Simulation summary

When Ga4N3As (Cm) is calculated with PBEsol, the density is 5.936 g/cm³, the mean distance to the nearest neighbour is 2.023 Å, the lattice constant a is 12.61 Å, the lattice constant b is 3.356 Å, the lattice constant c is 5.895 Å and the β of the conventional cell is 117.4 °.

We ran PBEsol on K substituting for La in LaAu (Cmcm) (1 in 12) and found that its substitution energy is 1.62 eV.

We ran PBE on a (112̄0) slab of CdHfO₃ (R3c) (11.0 Å film) (remark: doubtful: it includes the strain energy of another functional's geometry) and found that its surface energy is 1.10 J/m².

When ordered BeTe₀.₂₅Se₀.₇₅ (P4̄3m) is calculated with PBEsol, the static dielectric constant is 8.1.

We ran PBEsol on L12 Ag₃Au and found that its lattice constant a is 4.057 Å, its density is 12.95 g/cm³, its mean distance to the nearest neighbour is 2.868 Å and its shortest distance between two atoms is 2.868 Å.

We ran PBEsol on Ga₃V₃N₈ (Pm) and found that its lattice constant a is 7.708 Å, its lattice constant b is 3.185 Å and its lattice constant c is 7.960 Å.

We ran HSE06 on As_S in K₂MnS₂ (Ibam) (12.5% As) (remark: not the ground state) and found that its theoretical widest gap near the Fermi level is 1.403 eV, its theoretical gap between filled and empty levels is 0.903 eV, its net spin moment of the cell is 19 μB and its largest spin moment on one atom is 4.287 μB.

We ran PET-OMAD-S (machine-learned potential) on ordered Mg₀.₅Zn₀.₅Se (P3m1) and found that its elastic constant C44 is 14.36 GPa.

When the (010) surface of La2PtAu (Amm2) (5.9 Å film) is calculated with PBEsol, the surface energy is 1.09 J/m².

We ran rev-vdW-DF2 on a free-standing 2D crystal of Zr₂TiSe₆ (C2/m) (1 layer) and found that its electron affinity is 5.48 eV.

When a sheet of Al2TeSe (R3m) (3 layers) is calculated with PBE+D3(BJ), the theoretical smallest direct gap is 1.597 eV.

We ran PBEsol on the (100) surface of PdNi4 (C2/m) (7.2 Å film) and found that its work function is 4.93 eV.

We ran r2SCAN on a (110) slab of ordered W₀.₅Mo₀.₅Si₂ (P4/mmm) (6.8 Å film) and found that its density of states within about 0.2 eV of the Fermi level is 0.588 states/eV per atom.

When a (100) slab of ordered TiSi₀.₅Ge₁.₅ (C2) (8.6 Å film) is calculated with PET-OMAD-S (machine-learned potential), the surface energy is 1.61 J/m².

When Cd3ZnTe3Se (Amm2) is calculated with PET-OMAD-S+D3(BJ) (machine-learned potential), the transverse speed of sound in a polycrystal is 1.586 km/s and the elastic Debye temperature is 171.2 K.

We ran rev-vdW-DF2 on a free-standing 2D crystal of hexagonal MoTe₂ (1 layer) and found that its electron affinity is 3.97 eV. When MoTe2 (P63/mmc) is measured, the electron affinity is 4.14 eV (film, 5.6 nm, UPS valence edge combined with the Tauc gap).

When ε-InSe is calculated with PBE0@PBE, the theoretical band gap is 1.56 eV. In the lab, it shows a band gap of 1.31 eV (4 K, near-band-edge photoluminescence peak).

When a (001) slab of CoPtSi₂ (P2₁) (4.7 Å film) is calculated with PBE, the density of states within about 0.2 eV of the Fermi level is 0.543 states/eV per atom.

When a (010) slab of Y₂Sc₃N₅ (Immm) (9.4 Å film) is calculated with PBEsol, the ionization potential is 3.16 eV.

When sulvanite (Cu₃VS₄) is calculated with PBEsol, the theoretical band gap is 0.96 eV. Experiment gives it a band gap of 1.3 eV (infrared absorption edge).

We ran PBE on a (112̄0) thin film of ordered Mg₀.₂Zn₀.₈S (about 8 Å thick (on the ordered crystal's own axes)) and found that its electron affinity is 3.53 eV.

We ran SevenNet-0 (machine-learned potential) on NbC (P6₃/mmc) and found that its volume is 11.4 Å³ per atom. Experiment gives NbC (Fm-3m) a volume of 11.16 Å³/atom (diffraction).

When the (100) surface of SbGa2P2As (Imm2) (3.9 Å film) is calculated with PBE, the ionization potential is 5.11 eV.

We ran PBEsol on a (110) slab of Ti₂HgSn (Pmmm) (7.3 Å film) and found that its mean distance to the nearest neighbour is 2.843 Å, its distance between the film's outermost nuclei is 5.476 Å and its shortest distance between two atoms is 2.781 Å.

We ran PBEsol on Se_Sb in hexagonal Rb₃Sb (P6₃/mmc) (1 in 6) and found that its substitution energy is -1.09 eV.

We ran PBE on InGa2Al3P6 (Cm) and found that its density is 3.326 g/cm³, its mean distance to the nearest neighbour is 2.393 Å, its lattice constant a is 6.832 Å, its lattice constant b is 11.84 Å, its lattice constant c is 6.824 Å and its β of the conventional cell is 109.5 °.

When a sheet of Sb4S3Te3 (Cm) (1 layer) is calculated with LDA (remark: doubtful: it includes the strain energy of another functional's geometry), the formation energy is -0.13 eV per atom.

We ran HSE06@PBE on a (110) slab of ordered PbS₀.₅Se₀.₅ (P4/mmm) (9.0 Å film) and found that its electron affinity is 3.47 eV.

We ran SCAN on KCl and found that its theoretical band gap is 5.67 eV. When it is measured, the band gap is 8.4 eV (rocksalt).

When a neutral Te vacancy (3-fold site) in Bi2Te3 (R-3m) (35-atom cell, Te-rich) is calculated with PBE+D4 (remark: doubtful: it includes the strain energy of another functional's geometry), the formation energy is 1.73 eV.

We ran PBEsol+D3 on a free-standing 2D crystal of ordered Mg₀.₅Cd₀.₅Cl₂ (C2/m) (1 layer) and found that its formation energy is -1.59 eV per atom.

When a free-standing 2D crystal of WSeTe (P6₃mc) (3 layers) is calculated with PBE+D3(BJ) (remark: doubtful), the ionization potential is 3.47 eV.